Formula & Symmetry & Case & Functional & Remark & Result & experiment \\
\hline
K$_{2}$AgF$_{5}$ & P4/mmm & - & HSE12s & doubtful: it relaxed to a cell whose proportions differ from the given one's by over 8% & elastic constant C11 37.01 GPa; elastic constant C12 5.95 GPa; elastic constant C13 6.57 GPa; elastic constant C33 74.29 GPa; elastic constant C44 -19.67 GPa; highest zone-centre vibration of the computed cell 589.6 cm⁻¹ & - \\
β-gallium sesquioxide & C2/m & biaxial ε$_{∥}$ = -2%, (001) plane & DFT-PBEsol & - & energy relative to the unstrained cell 8.387 meV/atom; mean in-plane stress, positive in tension -6.249 GPa & - \\
BaIr$_{2}$Co & R3m & - & MVS & - & net magnetic moment 0.71 μB per atom & - \\
KYS$_{2}$ & R$\bar{3}$m & biaxial ε$_{∥}$ = -1%, (11$\bar{2}$0) plane & r2SCAN+D3(BJ)-ATM & without LO-TO splitting & highest zone-center phonon frequency 281 cm⁻¹ & - \\
MgZn$_{3}$STe$_{3}$ & Pmm2 & - & PET-OMAD-S (machine-learned potential) & - & formation energy -0.56 eV per atom & - \\
Al$_{2}$Ga$_{2}$Sb$_{3}$P & Cmm2 & - & r2SCAN+rVV10 & - & volume 26.5 Å³ per atom & - \\
PdAl & R$\bar{3}$m & - & HISS & - & calculated band gap 0.00 eV & - \\
Sn$_{4}$Ge$_{3}$PbSi$_{2}$ & R3m & - & rev-vdW-DF2 & - & volume 30.3 Å³ per atom & - \\
In$_{5}$P$_{3}$AsSb & Cm & biaxial ε$_{∥}$ = +1.5%, (001) plane & DFT-r2SCAN & without LO-TO splitting & highest zone-center phonon frequency 317 cm⁻¹ & - \\
Ti$_{4}$N & Cmmm & - & DFT-HSE06 & - & volume 14.4 Å³ per atom & - \\
dialuminum triselenide & R$\bar{3}$m & - & HSE06+D3 & - & calculated smallest direct gap 1.889 eV & Al2Se3 (wurtzite, P63mc): band gap 3.1 eV (298 K) \\
B3N2As & I-4m2 & -1.2% uniaxial strain along [001] & DFT-PBEsol & - & calculated band gap 0.64 eV & - \\
Ru$_{2}$ZrGe & P4/mmm & - & DFT (LDA) & - & volume 14.6 Å³ per atom & - \\
Cd$_{3}$PBrI$_{2}$ & Pm & uniaxially strained by +0.75% along [010] & DFT-PBEsol & without LO-TO splitting & highest zone-center phonon frequency 346 cm⁻¹ & - \\
ScCo2BSi & I4mm & - & DFT-r2SCAN & - & resistivity at 300 K 10.2 μΩ cm & - \\
Ba4CuAu & P2/m & - & r2SCAN+rVV10 & - & density of states within about 0.4 eV of the Fermi level 0.882 states/eV per atom & - \\
Eu2O2Se & P-3m1 & -1% uniaxial strain along [11-20] & SevenNet-l3i5 (machine-learned potential) & without LO-TO splitting & highest zone-center phonon frequency 366 cm⁻¹ & - \\
Bi5SbWO12 & P1 & - & DFT-PBEsol & - & bulk modulus 79 GPa & - \\
Ge$_{2}$MoSiO$_{6}$ & R3 & - & rVV10 & - & formation energy -1.81 eV per atom & - \\
Y4Te3Se3S & C2 & - & DFT (LDA) & doubtful: it includes the strain energy of another functional's geometry & energy of mixing from Y4Te3S4 and Y4Te3Se4 in the C2/m structure 7.069 meV/atom & - \\
LaLiZn2Al & Imm2 & - & DFT (LDA) & - & density of states within about 0.2 eV of the Fermi level 0.814 states/eV per atom & - \\
Y$_{2}$NiMg & P4/mmm & - & DFT (LDA) & - & density of states within about 0.2 eV of the Fermi level 0.711 states/eV per atom & - \\
SnGeSi$_{4}$ & Cm & - & PET-OMat-S (machine-learned potential) & - & volume 23.1 Å³ per atom & - \\
BaRaPd2O6 & P3m1 & - & DFT-HSE06 & - & volume 15.5 Å³ per atom & - \\
Zr$_{6}$AlC & R$\bar{3}$ & keeping the Zr$_{6}$AlO lattice & DFT-r2SCAN & - & resistivity from phonons at 300 K (in the basal plane) 133.4 μΩ cm; resistivity from phonons at 300 K (along c) 102.3 μΩ cm; electron-phonon coupling constant λ 0.745; electrons' mean free path at 300 K 1.586 nm & - \\
Au$_{6}$Sb$_{3}$Te$_{2}$Se & Cm & - & mBEEF & - & volume 22.5 Å³ per atom & - \\
Ti$_{2}$Ni$_{3}$Al & P4/mmm & keeping the Ti$_{2}$Ru$_{3}$Al lattice & DFT-HSE06 & without LO-TO splitting & highest zone-center phonon frequency 268 cm⁻¹ & - \\
Cs$_{2}$AuBi & Cmcm & - & DFT-r2SCAN & - & formation energy -0.55 eV per atom & - \\
Cs$_{3}$TaS$_{4}$ & I$\bar{4}$3m & - & DFT-HSE06 & - & lowest optical phonon at the zone centre (negative if imaginary) 23.08 cm⁻¹ & - \\
NaNiTiS$_{4}$ & Cm & under an applied pressure of 2.5 GPa & DFT-r2SCAN & without LO-TO splitting & highest zone-center phonon frequency 412 cm⁻¹ & - \\
SrSiN$_{2}$ & I$\bar{4}$2d & - & DFT-r2SCAN & - & volume 13.1 Å³ per atom & SrSiN2 (P21/c): volume 13.71 Å³/atom (150 K, diffraction) \\
C15 LaRh$_{2}$ & - & - & DFT-HSE06 & - & lowest optical phonon at the zone centre (negative if imaginary) 62.10 cm⁻¹ & - \\